Calculated properties

| compound | space group | system | functional | V/N [Å^3/atom] | observed |
|---|---|---|---|---|---|
| zinc-blende Si$_{0.5}$Ge$_{0.5}$ | - | - | SevenNet-l3i5 (machine-learned potential) | 22 | - |
| HfSiC$_2$ | No. 186 | -1.5% uniaxial strain along [11-20] | CHGNet 0.3.0 (machine-learned potential) | 13 | - |
| Ba2ZrNbO6 | P4/mmm | - | MACE-MPA-0 (machine-learned potential) | 15 | - |
| Ta4WC5 | R-3m | - | r2SCAN | 11 | - |
| AgLiNb$_2$O$_6$ | No. 146 | - | WC | 12 | - |
| PtCoO$_2$ | No. 166 | - | PBE | 11 | - |
| L12 TaCo$_3$ | - | at 4.5 GPa | r2SCAN | 12 | TaCo3 (Pm-3m) at ambient pressure: volume = 12.36 Å³/atom (diffraction) |
| YRe2SiC | Cmcm | +1% uniaxial strain along [001] | SevenNet-0 (machine-learned potential) | 16 | - |
| NbW$_3$ | No. 10 | - | SevenNet-0 (machine-learned potential) | 17 | - |
| ordered In$_{0.4}$Al$_{0.6}$As$_{0.6}$Sb$_{0.4}$ | No. 160 | - | PBEsol | 27 | - |
| ordered In$_{0.75}$Ga$_{0.25}$Te$_{0.5}$Se$_{0.5}$ | No. 8 | -1.5% uniaxial strain along [100] | PET-MAD-S 1.6+D3(BJ) (machine-learned potential) | 31 | - |
| ordered ZnS$_{0.2}$Se$_{0.6}$Te$_{0.2}$ | No. 44 | +3% biaxial strain in the (001) plane | PBEsol | 23 | - |
| KBiTi$_2$O$_6$ | No. 25 | at 7.5 GPa | PBEsol | 12 | - |
| orthorhombic GeS | Pnma | - | optB88-vdW | 22 | volume = 20.48 Å³/atom (diffraction) |
| CdMn$_4$S$_5$ | No. 166 | - | MACE-MPA-0 (machine-learned potential) | 18 | - |
| beta-quartz germanium dioxide | - | - | SevenNet-0+D3(BJ) (machine-learned potential) | 17 | GeO2 (P42/mnm): volume = 9.20 Å³/atom (diffraction) |